How well do first-principles methods describe 3R-AgScO2?

Band gap: calculated: GGA-PBE 2.13 eV; mBJ 2.89 eV; GGA-PBEsol 2.19 eV; r²SCAN 2.52 eV; TASK 3.09 eV; GW (G0W0@PBE) 3.46 eV; GW (G0W0@r2SCAN) 3.70 eV; LDA 2.08 eV; G0W0 with spin-orbit coupling 3.69 eV; mTASK 3.10 eV; BLYP 2.28 eV; WC 2.11 eV; HSE 3.53 eV; AK13 2.80 eV | expt.: 3.8 eV (optical gap, powder, diffuse reflectance)
Lattice constant c: calculated: GGA-PBE 18.69 Å; GGA-PBEsol 18.42 Å; HSE 18.55 Å; r²SCAN 18.62 Å | expt.: 18.538 Å (3-layer polytype, powder)
Lattice constant a: calculated: r²SCAN 3.213 Å; GGA-PBEsol 3.196 Å; GGA-PBE 3.241 Å; HSE 3.217 Å | expt.: 3.211 Å (3-layer polytype, powder)